First-principles data

Q: What does HSE03 give for the (010) surface of CuCd2GaS4 (Cm) (9.7 Å film)?
A: The theoretical energy band gap is 1.8 eV.

Q: What does HSE give for a Ta₂Mo(112̄0) slab (P3̄m1) (9.1 Å thick)?
A: The theoretical energy band gap is 0.0 eV.

Task: estimate the HSE result for Ba₈CuGa₂ (C2/m).
Answer: theoretical energy band gap 0.0 eV

Q: What does HSE give for a SrAu₂SnSe₄(010) slab (I222) (15.8 Å thick)?
A: The theoretical energy band gap is 1.8 eV.

Task: estimate the GLLB-SC result for Zn₃SiGe₂P₆ (C2).
Answer: theoretical energy band gap 0.9 eV

Q: What does HSEsol+SOC give for a (112̄0) slab of Y₂PtTe (≈10-Å-thick layer, indices in the ordered crystal's lattice basis)?
A: The theoretical energy band gap is 0.0 eV.

Q: What does HSE give for a MoO₂(311) slab (Fm3̄m) (8.9 Å thick)?
A: The theoretical energy band gap is 1.9 eV.

Q: What does r²SCAN give for the (100) surface of TiSiC2 (P-4m2) (11.1 Å film)?
A: The theoretical energy band gap is 0.6 eV.

Q: What does HSE12s give for a V₅Al(100) slab (Cmmm) (4.3 Å thick)?
A: The theoretical energy band gap is 0.0 eV.

Task: estimate the ωB97X result for Sr₂Sb₂O₂Te₃ (C2/m).
Answer: theoretical energy band gap 4.9 eV

Task: estimate the r²SCAN result for an Ir₅InGa₄(110) slab (P4/mmm) (8.5 Å thick).
Answer: theoretical energy band gap 0.0 eV

Task: estimate the r²SCAN result for the (110) surface of YHfIr2 (P4/mmm) (6.8 Å film).
Answer: theoretical energy band gap 0.0 eV

Task: estimate the GGA-PBEsol result for a SrBiAs(001) slab (Cmcm) (8.7 Å thick).
Answer: theoretical energy band gap 0.0 eV

Task: estimate the TASK result for Ca₄GeTe₅ (I4/mmm).
Answer: theoretical energy band gap 1.3 eV

Task: estimate the HISS+SOC result for CaMgAu₂ (P4/mmm).
Answer: theoretical energy band gap 0.0 eV

Task: estimate the B3PW91 result for Mg₃ZnMo₄O₁₆ (C2).
Answer: theoretical energy band gap 4.3 eV

Task: estimate the GGA-PBEsol result for the (010) surface of Mg2CdZnO4 (Cm) (8.3 Å film).
Answer: theoretical energy band gap 1.6 eV

Q: What does HSE give for SnCdHg₂Se₄ (I4̄2m)?
A: The theoretical energy band gap is 0.7 eV.

Q: What does HISS give for an In₅N₂P₃(010) slab (Cm) (5.8 Å thick)?
A: The theoretical energy band gap is 1.8 eV.

Task: estimate the HISS result for a Pt₃Bi₄Te₂(101̄0) slab (P31m) (12.2 Å thick).
Answer: theoretical energy band gap 0.0 eV

Q: What does HSEsol give for the (10-10) surface of CsNiI3 (P63/mmc) (20.5 Å film) (remark: not the ground state)?
A: The theoretical energy band gap is 2.4 eV.
Experiment gives bulk CsNiI3 (P63/mmc) an optical gap of 1.47 eV (powder, diffuse reflectance).

Task: estimate the r²SCAN result for RhPt₂Zn (R3̄m).
Answer: theoretical energy band gap 0.0 eV

Q: What does HSE give for CoAuSn₄ (P4/mmm)?
A: The theoretical energy band gap is 0.0 eV.

Q: What does TASK give for a HgCd₂(001) slab (I4/mmm) (8.7 Å thick)?
A: The theoretical energy band gap is 0.0 eV.